In the lab, Bi12SiO20 (I23) shows an electronic permittivity of 5.7 (long-wavelength limit of the refractive index squared) and a refractive index of 2.615 (at 515 nm).
Q: What does HSE06 give for sillenite-type Bi12SiO20?
A: The ε_inf is 5.34, the index of refraction (n) is 2.31, the n_max − n_min is 0.000, the sub-bandgap reflectance is 0.157 and the electronic polarisability is 73.7 Å³ per formula unit.

As measured, CaO (Fm-3m) has an electronic permittivity of 3.28 (square of refractive index) and a refractive index of 1.84 (NaCl type, average over various wavelengths).
Task: estimate the r²SCAN result for rock-salt CaO [Fm-3m].
Answer: ε_inf 3.52, ε_ion 10.5, index of refraction (n) 1.88, n_max − n_min 0.000, sub-bandgap reflectance 0.093 and electronic polarisability 3.00 Å³ per formula unit

Q: What does r²SCAN give for LuBiO4 [P2/c]?
A: The ε_inf is 6.19, the ε_ion is 41.5, the index of refraction (n) is 2.49, the n_max − n_min is 0.183, the sub-bandgap reflectance is 0.182 and the electronic polarisability is 11.5 Å³ per formula unit.

Task: estimate the HSE06 result for HfSnO4 [No. 119].
Answer: ε_inf 3.61, index of refraction (n) 1.90, n_max − n_min 0.014, sub-bandgap reflectance 0.096 and electronic polarisability 9.26 Å³ per formula unit

Q: What does HSE06 give for beta-Li3TaO4?
A: The ε_inf is 3.44, the index of refraction (n) is 1.85, the n_max − n_min is 0.094, the sub-bandgap reflectance is 0.090 and the electronic polarisability is 7.97 Å³ per formula unit.

Task: estimate the r²SCAN result for beta-Y2NCl3 [No. 12].
Answer: ε_inf 3.70, ε_ion 4.53, index of refraction (n) 1.92, n_max − n_min 0.146, sub-bandgap reflectance 0.100 and electronic polarisability 15.6 Å³ per formula unit

Measurements on NaN3 (R-3m) find an electronic permittivity of 2.2, a refractive index of 1.38 (in the basal plane) and a size of the birefringence of 0.36 (at 589 nm).
Task: estimate the HSE06 result for β-NaN3.
Answer: ε_inf 2.27, index of refraction (n) 1.51, n_max − n_min 0.413, sub-bandgap reflectance 0.041 and electronic polarisability 4.08 Å³ per formula unit

Task: estimate the HSE06 result for Ba2Ti6O13 [No. 12].
Answer: ε_inf 6.14, index of refraction (n) 2.48, n_max − n_min 0.572, sub-bandgap reflectance 0.180 and electronic polarisability 40.7 Å³ per formula unit

Task: estimate the r²SCAN result for Zn2VIO7 [No. 7].
Answer: ε_inf 4.30, ε_ion 9.38, index of refraction (n) 2.07, n_max − n_min 0.162, sub-bandgap reflectance 0.122 and electronic polarisability 17.8 Å³ per formula unit

Task: estimate the HSE06 result for Li4SrP2 [No. 166].
Answer: ε_inf 6.61, index of refraction (n) 2.57, n_max − n_min 0.128, sub-bandgap reflectance 0.193 and electronic polarisability 19.4 Å³ per formula unit

In experiments on AlP (F-43m), the electronic permittivity is 7.54 and the refractive index is 3 (zincblende, at 500 nm).
Task: estimate the r²SCAN result for zinc blende AlP.
Answer: ε_inf 7.33, ε_ion 2.17, index of refraction (n) 2.71, n_max − n_min 0.000, sub-bandgap reflectance 0.212 and electronic polarisability 6.66 Å³ per formula unit

Task: estimate the HSE06 result for Fe2P2O7 [P-1].
Answer: ε_inf 2.99, index of refraction (n) 1.73, n_max − n_min 0.030, sub-bandgap reflectance 0.071 and electronic polarisability 11.7 Å³ per formula unit

Q: What does r²SCAN give for La3SbO3 [C2/m]?
A: The ε_inf is 8.02, the ε_ion is 19.2, the index of refraction (n) is 2.83, the n_max − n_min is 0.608, the sub-bandgap reflectance is 0.229 and the electronic polarisability is 26.0 Å³ per formula unit.

Q: What does HSE06 give for LiTiO(PO4) [No. 62]?
A: The ε_inf is 3.36, the index of refraction (n) is 1.83, the n_max − n_min is 0.151, the sub-bandgap reflectance is 0.086 and the electronic polarisability is 8.96 Å³ per formula unit.

Q: What does HSE06 give for AgCoF3 [No. 167]?
A: The ε_inf is 2.73, the index of refraction (n) is 1.65, the n_max − n_min is 0.010, the sub-bandgap reflectance is 0.060 and the electronic polarisability is 5.48 Å³ per formula unit.

Experimentally, TiS2 (P-3m1) has an electronic permittivity of 13.7 (in the basal plane, infrared reflectivity) and a refractive index of 3.7.
Q: What does r²SCAN and r²SCAN+rVV10 give for 1T-TiS2?
A: The ε_inf is 16.1, the ε_ion is 91.1, the index of refraction (n) is 4.01, the n_max − n_min is 1.692, the sub-bandgap reflectance is 0.361 and the electronic polarisability is 11.5 Å³ per formula unit.